At the DFT-r2SCAN level, ZnPdO3 [R-3] shows a bulk elastic modulus of 184 GPa. At the DFT-r2SCAN level, Ti3AlC2 [P63/mmc] shows a bulk elastic modulus of 169 GPa. Measurements on it find a bulk modulus of 165 GPa (295 K). At the DFT-r2SCAN level, Hg₇ZrMg₈ [Pmm2] shows a bulk elastic modulus of 60 GPa. According to DFT-r2SCAN, CuIr₃Sc₄Ba [P4/nmm] has a bulk elastic modulus of 31 GPa. At the DFT-PBEsol level, IrRuLaSi₂ [I4̄m2] shows a bulk elastic modulus of 153 GPa. According to r²SCAN+U, Fe₄LaCaBa₂O₁₀ [Pmmm] has a bulk elastic modulus of 140 GPa. At the r²SCAN+U+rVV10 level, ReMoKO₇ [Cmc2₁] shows a bulk elastic modulus of 29 GPa. According to r²SCAN+rVV10, SnHg₇As₄I₆ [P2₁3] has a bulk elastic modulus of 37 GPa. At the DFT-r2SCAN level, GdMnHf₁₆C₉N₃₆ [P3] shows a bulk elastic modulus of 171 GPa. At the r²SCAN+rVV10 level, GaCu₃La₅Si₄BrF [R3m] shows a bulk elastic modulus of 74 GPa. At the DFT-r2SCAN level, Ir₂Ba [P4₁32] shows a bulk elastic modulus of 105 GPa. At the DFT-r2SCAN level, AlCo₆Si [P4/mmm] shows a bulk elastic modulus of 208 GPa. At the DFT-r2SCAN level, Ca₃CsSiAs [P4̄2₁m] shows a bulk elastic modulus of 25 GPa. According to DFT-r2SCAN, Ti₄Sr₃Cs₂O₁₁F₂ [Fmm2] has a bulk elastic modulus of 60 GPa. According to DFT-r2SCAN, Heusler-type trimanganese silicide has a bulk elastic modulus of 194 GPa. According to r²SCAN+rVV10, B₄As₃P [Pmn2₁] has a bulk elastic modulus of 151 GPa. At the DFT-r2SCAN level, V₇Mg₃C₈ [I4/m] shows a bulk elastic modulus of 186 GPa. At the DFT-r2SCAN level, Ti5Al11 [C2/m] shows a bulk elastic modulus of 116 GPa. According to DFT-r2SCAN, WLa₂N₄ [Aea2] has a bulk elastic modulus of 164 GPa. At the DFT-r2SCAN level, K₄Ga₂O₇ [P1̄] shows a bulk elastic modulus of 36 GPa. According to DFT-r2SCAN, Th₃Y₄KAs₆Te₂ [R3̄m] has a bulk elastic modulus of 67 GPa. At the DFT-r2SCAN level, Sc2CSe [R-3m] shows a bulk elastic modulus of 122 GPa. At the DFT-r2SCAN level, Ni₄HfSc₂Ge₂Si₂ [Immm] shows a bulk elastic modulus of 156 GPa. According to DFT-PBEsol, Zr₅Ge₃O [P6₃/mcm] has a bulk elastic modulus of 155 GPa.